According to r²SCAN, rhodium germanide [Pm-3m, No. 221] has a ΔEf of -0.2 eV/atom. In experiments on RhGe (Pnma), the formation enthalpy is -110 kJ/mol, or -0.59 eV per atom (by direct synthesis calorimetry).
According to PW91, NbW2O8 [Cmmm, No. 65] has a near-Fermi-level density of states (DOS, window half-width ≈ 0.4 eV) of 0.148 states/eV per atom.
According to r²SCAN, ordered Ta0.5Nb0.5Ru3 [P4/mmm, No. 123] (+1.5% strain applied along the [100] axis) has a volume of 15 Å3/atom.
At the GGA-PBE level, B2NP [Cm] (+1.5% biaxial strain in the (001) plane, other dimensions held) (remark: doubtful) shows an electron effective mass m* of 0.47 m₀.
At the r²SCAN level, K2CoC2O6 [Fdd2] shows a magnetization M of 0.3 Bohr magnetons per atom.
At the PBE+D3(BJ) level, Sb2Te [P4/nmm, No. 129] shows a volume of 28 Å3/atom.
According to PET-OMAD-S (machine-learned potential), ordered Sn0.5Ge0.5Si2N4 [Pm, No. 6] (+2.4% biaxial strain in (001), no Poisson relaxation) has a strain energy of 16.18 meV/atom and an average in-plane stress (tensile positive) of 9.044 GPa.
At the GGA-PBE level, zeta-FeZn13 (-2% equibiaxial strain in (001)) shows a near-Fermi-level density of states (DOS, window half-width ≈ 0.4 eV) of 0.311 states/eV per atom, a degree of spin polarisation around EF of -15.49 %, a largest local magnetic moment (spin contribution) of 0.887 Bohr magnetons and an average in-plane stress (tensile positive) of -3.177 GPa.
At the AM05 level, CdHgS2 [Cm] shows an orientationally averaged effective hole mass (harmonic average) of 0.190 m₀.
According to WC, RbLaS2 [R-3m, No. 166] (+2% equibiaxial strain in (0001)) has a volume of 30 Å3/atom. When unstrained RbLaS2 (R-3m) is measured, the volume is 30.54 Å³/atom (293 K, diffraction).
At the MACE-MPA-0 (machine-learned potential) level, AlB3N4 [Imm2, No. 44] (remark: doubtful: it includes the strain energy of another functional's geometry) shows a ΔEf of -0.9 eV/atom.
According to PW91, VSi3 [Pm-3n, No. 223] has a magnetization M of 0.3 Bohr magnetons per atom.
At the DFT-LDA level, NbP [Fm-3m] shows a D_calc of 6.610 g cm⁻³, a mean nearest-neighbour distance of 2.497 angstrom, a lattice parameter along the a axis of 4.993 angstrom and a P-site bond length averaged over the 6 nearest neighbours of 2.497 angstrom. As measured, NbP (tetragonal, I41md) has a density of 6.54 g/cm³ (theoretical density).
According to GGA-PBE, Pb2CdSeTe2 [I4mm, No. 107] (+3% equibiaxial strain in (001)) has a volume of 33 Å3/atom.
At the GGA-PBEsol level, EuGaAl3 [I-4m2, No. 119] (+1% equibiaxial strain in (001)) (remark: doubtful) shows a near-Fermi-level density of states (DOS, window half-width ≈ 0.2 eV) of 0.373 states/eV per atom and a degree of spin polarisation around EF of 36.34 %.
According to GGA-PBEsol, ZrTi6N7 [C2/m, No. 12] has a ΔEf of -1.9 eV/atom.
At the PET-MAD-S 1.6 (machine-learned potential) level, Mg4Bi2O9 [P-3c1, No. 165] shows a G_VRH of 77.97 GPa, a Young's modulus E in the Hill approximation of 197.6 GPa, a second-order elastic constant C11 of 258.3 GPa, a second-order elastic constant C12 of 99.96 GPa, a second-order elastic constant C13 of 79.62 GPa and a second-order elastic constant C33 of 238.9 GPa.
At the GGA-PBE level, α-Ga2O3 [R-3c] (-0.5% biaxial strain in the (0001) plane) shows a lattice parameter along the a axis of 5.040 angstrom, a c lattice constant of 13.69 angstrom, a D_calc of 6.199 g cm⁻³, a mean nearest-neighbour distance of 1.949 angstrom, a minimum first-shell distance around O of 1.949 angstrom and a longest O–X distance (X = first-shell neighbor) of 2.104 angstrom. In experiments on unstrained Ga2O3 (R-3c), a = 4.983, c = 13.433 Å. In experiments on unstrained Ga2O3 (α, R-3c), the density is 6.44 g/cm³ (X-ray density).
At the GGA-PBE level, TlGa2P3 [I-4m2, No. 119] shows a ΔEf of -0.2 eV/atom.
At the GW (G0W0 from PBE) level, rock-salt PbTe [Fm-3m] shows a computed Eg^dir of 0.957 eV. In experiments on PbTe (Fm-3m), the smallest direct gap is 0.32 eV (rocksalt, 300 K, direct).
At the GGA-PBEsol level, ordered NiGe0.5Si0.5 [Pmm2, No. 25] (-1% equibiaxial strain in (001)) shows a volume of 12 Å3/atom.
At the rVV10 level, a sheet of Ge2MoCrTe6 (+0.5% uniaxial strain in its plane, at right angles to a shortest lattice vector) shows a VBM depth below vacuum of 5.1 eV.
At the r²SCAN level, Cr3Si-type V3As (+1.5% equibiaxial strain in (110)) shows a volume of 13 Å3/atom.
According to GGA-PBE, MgCd5O6 [P3m1, No. 156] has a volume of 16 Å3/atom.
At the GW (G0W0 from LDA) level, ordered Sc0.5Al0.5N [P4/mmm, No. 123] shows a computed Eg^dir of 1.728 eV.
According to rev-vdW-DF2, RuNiGe [P63/mmc, No. 194] (remark: doubtful: it includes the strain energy of another functional's geometry) has a ΔEf of -0.1 eV/atom.
According to DFT-LDA, ordered GeS1.25Se0.75 [P3m1, No. 156] has a near-Fermi-level density of states (DOS, window half-width ≈ 0.4 eV) of 0.193 states/eV per atom.
At the PET-OMat-S (machine-learned potential) level, CoPd [R-3m, No. 166] shows a volume of 13 Å3/atom.
At the rigid-ion Morse (force field) level, MgTiGeO5 [Amm2, No. 38] (-1.2% equibiaxial strain in (010)) shows a strain energy of 2.220 meV/atom and an average in-plane stress (tensile positive) of -2.682 GPa.
At the GGA-PBE level, Fe4PtNi3 [C2/m, No. 12] shows a volume of 12 Å3/atom.
According to PET-OMat-S (machine-learned potential), HCdOCl [P63mc, No. 186] (+1.2% strain applied along the [11-20] axis) has a strain energy of 0.408 meV/atom and a tension-positive uniaxial stress of 0.669 GPa.
According to GGA-PBEsol, SrBiO2I [Cmcm, No. 63] has a lattice parameter along the a axis of 5.859 angstrom, a b-axis lattice constant of 13.40 angstrom, a c lattice constant of 5.743 angstrom, a D_calc of 6.712 g cm⁻³, a mean nearest-neighbour distance of 2.530 angstrom and a minimum first-shell distance around I of 3.510 angstrom. In the lab, it shows a = 5.872, b = 13.534, c = 5.736 Å (diffraction, on the paper's own axes).